DFT results

## BiSbSe₂I₂ [Pmc2₁], 2D sheet, 2 layers thick
r²SCAN+rVV10 results
EA: 4.65 eV

## Ni₃Ge₂ [P6̄m2], (112̄0)-oriented surface, film 7.7 angstroms in thickness
PBEsol results
density of electronic states g(E) within roughly 0.2 eV on either side of the Fermi level: 0.601 states/eV per atom

## orthorhombic perovskite strontium hafnate [Pnma], neutral vacancy on the Sr sublattice (VSr), 40-site supercell
r2SCAN results
total spin moment ms of the cell: 2 Bohr magnetons
highest spin magnetic moment among all atomic sites: 0.186 Bohr magnetons

## Ga₂Sc₂Mg [P4/mbm], (100)-oriented surface, film 7.2 angstroms in thickness
PBEsol results
density of electronic states g(E) within roughly 0.2 eV on either side of the Fermi level: 1.015 states/eV per atom

## NbTiO₄ [P4̄2₁m]
r2SCAN results
net magnetic moment μ: 0.17 μB per atom

## magnesium thiochromite [Fd3̄m]
r2SCAN results
unit-cell edge length a: 10.17 Å
expt.: a = 10.143 Å (powder)

## RhLaGe₃ [I4mm], (100)-oriented surface, film 6.6 angstroms in thickness
r2SCAN results
average nearest-neighbour interatomic distance: 2.583 Å
film thickness (nucleus to nucleus): 4.624 Å
minimum atomic pair distance r_min: 2.361 Å

## ZrV2CN2 [P3m1], (11-20) surface, 6.1 Å film
PBEsol results
work function Φ: 3.61 eV

## RbAuBr3 [C2/m]
HSE06@PBE results
computed minimum vertical band gap: 1.416 eV

## ZrHfCs₄I₁₂ [R3̄m], neutral vacancy on the I sublattice (VI) (next to 1 Zr), pure-element reservoirs, 36-atom supercell
PBEsol results
E_f: 2.40 eV

## InAlS3 [Cm], sheet, 3 layers
revPBE+D3(BJ) results
remark: doubtful
ionization potential: 6.45 eV

## PbSrF₄ [R3̄m], (112̄0)-oriented surface, film 8.3 angstroms in thickness
HSE06@PBE results
ionization potential: 7.22 eV

## BiIn₂ [P6̄m2], (112̄0)-oriented surface, film 13.6 angstroms in thickness
LDA results
density of electronic states g(E) within roughly 0.2 eV on either side of the Fermi level: 0.513 states/eV per atom

## chalcopyrite magnesium germanium phosphide
r2SCAN results
mean atomic volume: 22.0 Å^3/atom

## Ru, (111) film, about 13 Å thick, with Ni for the outermost Ru
PBEsol results
density of electronic states g(E) within roughly 0.2 eV on either side of the Fermi level: 1.479 states/eV per atom

## Ga₂SrH₂ [P3̄m1], (112̄0)-oriented surface, film 6.7 angstroms in thickness
WC results
work function Φ: 3.24 eV

## wurtzite cadmium oxide [P6₃mc], biaxially strained by -1% in the (0001) plane
PBE results
computed largest Eg near the Fermi energy: 0.229 eV
computed HOMO-LUMO gap: 0.000 eV
expt.: unstrained CdO (phase not stated): band gap 0.84 eV (100 K, indirect, thermoreflectance)

## AlGa₂PSb₂ [P3m1], As substitutional on Sb (AsSb) (next to 1 Al and 3 Ga), 1 out of 8
LDA results
density of electronic states g(E) within roughly 0.4 eV on either side of the Fermi level: 0.053 states/eV per atom

## TiZrN₂ [P3m1], W substitutional on Zr (WZr), 1 out of 9
PBEsol results
substitutional energy: 2.74 eV

## Al₆WTi [C2/m], (010)-oriented surface, film 9.5 angstroms in thickness
MACE-MPA-0 (machine-learned potential) results
E_surf: 1.82 J m⁻²

## B₃P₂N [Cmc2₁]
GW (G0W0@PBE) results
computed bandgap energy: 2.49 eV

## AlCuTi [P3m1], (112̄0)-oriented surface, film 6.9 angstroms in thickness
PBE results
average nearest-neighbour interatomic distance: 2.591 Å
film thickness (nucleus to nucleus): 5.528 Å
minimum atomic pair distance r_min: 2.484 Å

## Cu₂AgNi [P2₁/m], Li substitutional on Cu (LiCu) (next to 9 Cu and 3 Ni), 6.25% Li substitution
PBE results
density of electronic states g(E) within roughly 0.4 eV on either side of the Fermi level: 0.581 states/eV per atom

## TiSiC2 [R3m]
HSE06 results
computed largest Eg near the Fermi energy: 2.058 eV
computed HOMO-LUMO gap: 2.058 eV

## ReWS4 [Pm], sheet, 2 layers
LDA (VWN) results
density of electronic states g(E) within roughly 0.2 eV on either side of the Fermi level: 0.457 states/eV per atom

## Zn₂HgCdS₄ [P3m1], neutral vacancy on the Zn sublattice (VZn) (site 1 of 2), +2.4% biaxial (0001) strain, 32-atom supercell, elemental reference states
AM05 results
remark: doubtful: it includes the strain energy of another functional's geometry
E_f: 3.53 eV

## ZnMg₃O₄ [Pm3̄m], neutral vacancy on the Mg sublattice (VMg), 32-site supercell
HSE06 results
remark: doubtful: the moment doesn't fit the electron count, so bands are partly filled on this k-mesh
computed largest Eg near the Fermi energy: 3.783 eV
computed HOMO-LUMO gap: 0.000 eV
total spin moment ms of the cell: 0.750 Bohr magnetons
highest spin magnetic moment among all atomic sites: 0.105 Bohr magnetons

## Ga₃Co₂Ir [P4/mmm]
PBEsol results
density of electronic states g(E) within roughly 0.4 eV on either side of the Fermi level: 0.461 states/eV per atom
spin polarization ratio near the Fermi energy: 9.65 %
highest spin magnetic moment among all atomic sites: 0.298 Bohr magnetons

## GeSiO₄ [P2₁], (001)-oriented surface, film 7.0 angstroms in thickness
PBEsol results
average nearest-neighbour interatomic distance: 1.627 Å
film thickness (nucleus to nucleus): 6.555 Å
minimum atomic pair distance r_min: 1.621 Å

## Na3Bi [Fm-3m]
PBEsol results
unit-cell edge length a: 7.590 Å
ρ: 4.222 g/cc
average nearest-neighbour interatomic distance: 3.287 Å
minimum atomic pair distance r_min: 3.287 Å
expt.: Na3Bi (P63/mmc): density 3.7 g/cm³ (X-ray density)

## Sn₂S₃Se [Cm], 2D sheet, 2 layers thick
PBE+D3 results
computed bandgap energy: 1.02 eV

## rock-salt CdTe [Fm-3m]
PBEsol results
mean atomic volume: 26.8 Å^3/atom
expt.: CdTe (F-43m): volume 34.01 Å³/atom (diffraction)